[HSE06] InGaAl2N4 (space group No. 160), (0001) plane strained biaxially by -1.2%: computed band gap = 2.14 eV
[r2SCAN] MoSnO4 (space group No. 198), (001) plane strained biaxially by +3%: average volume per atom = 17.2 A^3/atom
[BEEF-vdW] ScPtCuIn (space group No. 216): DOS near EF (about ±0.2 eV) = 0.558 states/eV per atom, mean carrier speed at the Fermi energy = 5.425 10⁵ m/s
[SOGGA] HgZn3S3Se (space group No. 160): formation enthalpy = -0.57 eV/atom
[optB86b-vdW] Sc2Te2Se (space group No. 9): ΔH_mix relative to Sc2Se3 (R-3c) and Sc2Te3 (R-3c) = 24.14 meV per atom
[r2SCAN] ZnAl4Sb4S (space group No. 160), [0001]–[1-100] shear strain: +1.12% (remark: without LO-TO splitting): highest-frequency Γ mode without LO–TO splitting = 438 cm-1
[PBEsol] MgHg2Zn5Se8 (space group No. 156): formation enthalpy = -0.60 eV/atom
[PET-OMat-S (machine-learned potential)] CaHfIr2Al (space group No. 119): formation enthalpy = -0.78 eV/atom
[PBEsol] Ni3PtSi8 (space group No. 221): DOS near EF (about ±0.4 eV) = 0.286 states/eV per atom, maximum zone-centre phonon frequency ω_max of the modelled cell = 433.9 cm-1, ΔH_mix relative to NiSi2 (Fm-3m) and PtSi2 (Fm-3m) = 18.55 meV per atom
[r2SCAN] orthorhombic CaTiO3 (space group No. 62): average volume per atom = 11.1 A^3/atom; vs measured: volume 11.17 Å³/atom (diffraction)
[PBEsol] In3Ga2AlAs6 (space group No. 25): bulk modulus = 62 GPa
[SevenNet-0 (machine-learned potential)] Na3LiSr2O4 (space group No. 8): average volume per atom = 15.1 A^3/atom